First-principles data

[SevenNet-0 (machine-learned potential)] Sr3Ru2O7 (space group I4/mmm): average volume per atom = 13.6 A^3/atom; vs experiment: volume = 12.96 Å³/atom (diffraction)
[PBE+rVV10L] AlHg4Sr5 (space group P4/mmm, tetragonal): average volume per atom = 31.2 A^3/atom
[PBE] ZnPbMgS3 (space group Imm2, orthorhombic): average volume per atom = 20.8 A^3/atom
[PET-MAD-S 1.6 (machine-learned potential)] In2Ga3AlN6 (space group P3m1), -0.8% biaxial strain in the (11-20) plane: average volume per atom = 12.4 A^3/atom
[PET-OMAD-S+D3(BJ) (machine-learned potential)] Ta2LiNaS6 (space group R32, rhombohedral), at 5 GPa: average volume per atom = 18.1 A^3/atom
[PBEsol] SnNiAg2 (space group Pm, monoclinic): average volume per atom = 16.6 A^3/atom
[MACE-MPA-0 (machine-learned potential)] MgAg2C2O6 (space group R-3, rhombohedral): average volume per atom = 11.7 A^3/atom
[PBE] NiHfGe2Si2 (space group F222, orthorhombic), at 1.5 GPa: average volume per atom = 15.5 A^3/atom
[PET-OMat-S (machine-learned potential)] In4Te2SeS (space group Fmm2, orthorhombic), +1% biaxial strain in the (010) plane: average volume per atom = 31.6 A^3/atom
[PBE] Al5Ta3 (space group Pmmm, orthorhombic), +2% biaxial strain in the (001) plane: average volume per atom = 16.7 A^3/atom
[PBEsol] Ge13Sn3 (space group Cm, monoclinic): average volume per atom = 24.9 A^3/atom
[LDA] BiLi2SbS4 (space group Pmma, orthorhombic): average volume per atom = 20.3 A^3/atom
[LDA] ferroelectric orthorhombic ZrO2, -1.2% uniaxial strain along [100]: average volume per atom = 11.0 A^3/atom; vs experiment: unstrained ZrO2 (Pca21): volume = 11.28 Å³/atom (diffraction)
[PET-OMat-S (machine-learned potential)] Mn6GaAl (space group Cmmm), +2.4% biaxial strain in the (001) plane: average volume per atom = 12.8 A^3/atom
[LDA] Ga3N2P (space group Imm2): average volume per atom = 13.5 A^3/atom
[PET-MAD-S 1.6+D3(BJ) (machine-learned potential)] Zn5Mg3O8 (space group Cm, monoclinic): average volume per atom = 11.7 A^3/atom
[PBEsol] Ti2Pb3SiO9 (space group P4/mmm, tetragonal): average volume per atom = 11.5 A^3/atom
[PET-OMAD-S (machine-learned potential)] In2GaP3 (space group Imm2): average volume per atom = 23.5 A^3/atom
[LDA+U] Sn2ZrGeO8 (space group Cmm2, orthorhombic): average volume per atom = 11.6 A^3/atom
[rev-vdW-DF2] MoWSTe3 (space group P3m1, trigonal): average volume per atom = 23.3 A^3/atom
[PET-MAD-S 1.6 (machine-learned potential)] VNbTi2Si4 (space group Pmmm, orthorhombic), +1.5% biaxial strain in the (001) plane: average volume per atom = 14.6 A^3/atom
[PET-OMAD-S (machine-learned potential)] In5PSb4 (space group R3m, rhombohedral), -1.5% uniaxial strain along [0001]: average volume per atom = 32.4 A^3/atom
[MACE-MPA-0 (machine-learned potential)] BaReSbBi (space group I4/mmm, tetragonal): average volume per atom = 29.7 A^3/atom
[PBE] HfWSbP (space group Imm2), -2.4% biaxial strain in the (001) plane: average volume per atom = 18.5 A^3/atom